First-principles data

Experimentally, CoLaOP (P4/nmm) has a band gap of 0 eV (metallic, no gap). hybrid DFT (HSE06) gives CoLaOP (P4/nmm) a calculated band gap of 0.00 eV.
r2SCAN+rVV10 predicts that ClTeY (Pmmn) has an electron mass (along b) of 0.87 m_e, an electron mass (along a) of 1.0 m_e and an electron mass (along c) of 1.7 m_e.